LuGaO3 [P6_3/mmc, #194], (0001) biaxial strain, ε = +1% | PBE | volume: 13 Å³ per atom
CuGaO2 [P3m1, #156] | PBEsol | volume: 12 Å³ per atom [experiment: CuGaO2 (R-3m): volume 11.32 Å³/atom (diffraction)]
Te [Pm-3m, #221] | r2SCAN | volume: 32 Å³ per atom [experiment: Te (P3221): volume 33.77 Å³/atom (diffraction)]
Cd5S2SeTe2 [I-4m2, #119], -2.4% uniaxial strain parallel to [001] | PBE | volume: 31 Å³ per atom
AgAl [P-6m2], +2.4% uniaxial strain along [0001] | PBEsol | volume: 16 Å³ per atom [experiment: unstrained AgAl (R-3m): volume 17.18 Å³/atom (diffraction)]
Al2Ir [P4/mmm, #123] | PBEsol | volume: 17 Å³ per atom
alpha-MoTe2, (0001) biaxial strain, ε = -2% | rev-vdW-DF2 | volume: 25 Å³ per atom [experiment: unstrained MoTe2 (P63/mmc): volume 24.96 Å³/atom (diffraction)]
GaAl [Pm-3m, #221] | PBEsol | volume: 17 Å³ per atom
PdCoSi4 [P4/mmm] | PET-OMat-S (machine-learned potential) | volume: 14 Å³ per atom
Cd5HgS3Te3 [P3m1], +2% biaxial strain in the (11-20) plane | r2SCAN | volume: 31 Å³ per atom
AgSbSe2 [P3m1, #156] | r2SCAN | volume: 30 Å³ per atom
CdZn2S3 [P3m1], -2.4% biaxial strain in the (0001) plane | PBE | volume: 21 Å³ per atom
Na6LiAgS4 [C2/m, #12], (010) biaxial strain, ε = +2% | PET-OMat-S (machine-learned potential) | volume: 24 Å³ per atom
hexagonal Rb3Bi | PBE | volume: 49 Å³ per atom
Sn2GeSi [Pmm2, #25], (001) biaxial strain, ε = -1% | LDA | volume: 27 Å³ per atom
Ni3Ag3Bi2 [Pm] | PBE | volume: 18 Å³ per atom
BaSrPdO3 [Imm2, #44] | CHGNet 0.3.0 (machine-learned potential) | volume: 17 Å³ per atom
In2GaPAs2 [Imm2, #44] | PBE | volume: 26 Å³ per atom
Rb2TiF6 [P-3m1, #164] | LDA+U | volume: 15 Å³ per atom
Sc2TiO5 [Cmc2_1, #36] | MACE-MPA-0 (machine-learned potential) | volume: 13 Å³ per atom
In6AlSb7 [R3, #146] | PBE | volume: 35 Å³ per atom
YScBN3 [P3m1, #156] | r2SCAN | volume: 10 Å³ per atom
Zn2Ga2S5 [P-3m1, #164] | LDA | volume: 17 Å³ per atom
Hg2SeTe [R3m] | PBE | volume: 34 Å³ per atom